DFT results

Calculations on the (10-10) surface of TaN (P-62m) (16.5 Å film) with PBE yield a work function Φ of 3.90 eV. Experimentally, TaN (phase not stated) has a work function of 4.3 eV (film, approximate, gate metal).

With PBEsol, we obtain for a (001)-oriented MgZr2O5 surface (#63) (15.6 Å thick layer) a γ_surf of 1.63 J/m2.

Calculations on P substituting for O (6-fold site) in Mg2H2O3 (P-3m1) (1 in 12) with r2SCAN+D4 yield a net magnetic moment of the simulation cell (spin only) of 1 Bohr magnetons and a largest atomic spin magnetic moment of 0.324 Bohr magnetons.

With PBEsol, we obtain for a (110)-oriented TaReS2Te2 surface (#44) (5.1 Å thick layer) a work function Φ of 4.83 eV.

Calculations on the (001) face of S phase (MgCuAl2) (14.1 Å thick layer) with LDA yield a density of electronic states g(E) within roughly 0.2 eV on either side of the Fermi level of 0.379 states/eV per atom.

Calculations on a neutral vacant S site (Va_S) in Mg4SSe2Te (#8) (supercell size: 32 atoms, reference: pure elements) with r²SCAN yield a ΔE_f of 4.78 eV.

Calculations on Si2CGe (#156) with r²SCAN yield a density of electronic states g(E) within roughly 0.2 eV on either side of the Fermi level of 0.175 states/eV per atom.

With RPBE, we obtain for a (11-20)-oriented alumina surface (#148) (9.6 Å thick layer) an ionisation energy of 7.17 eV.

With vdW-DF, we obtain for a (001)-oriented alpha-cristobalite germanium dioxide surface (10.8 Å thick layer) (remark: doubtful: it includes the strain energy of another functional's geometry) a γ_surf of 1.36 J/m2.

Calculations on a sheet of PdTaNbSe6 (Cm) (1 layer) with rVV10 yield an energy of cleavage of 0.44 J/m2.

Calculations on a two-dimensional (2D) nanosheet of 2H-molybdenum ditelluride (#194) (2L) with HSE06@PBE yield an EA of 3.48 eV. Measurements on MoTe2 (P63/mmc) find an electron affinity of 4.14 eV (film, 5.6 nm, UPS valence edge combined with the Tauc gap).

Calculations on a two-dimensional (2D) nanosheet of WSTe with PBE (remark: doubtful) yield an ionisation energy of 5.67 eV.